Simulation summary

r²SCAN predicts that cubic Ge3Y4 (I-43d) has a volume of 24.7 Å³/atom.
HSE06+D3 predicts that ottemannite S3Sn2 (Pnma) has a volume of 22.3 Å³/atom. In experiments on it, the volume is 23.34 Å³/atom (diffraction).
optB86b-vdW predicts that TmBi2O4Cl (P4/mmm) has a volume of 16.4 Å³/atom. Experiment gives TmBi2O4Cl (P4/mmm) a volume of 16.29 Å³/atom (diffraction).
PBEsol gives the (001) surface plane of orthorhombic BaSb2Zn2 (Pnma) a surface energy of 0.53 J/m2.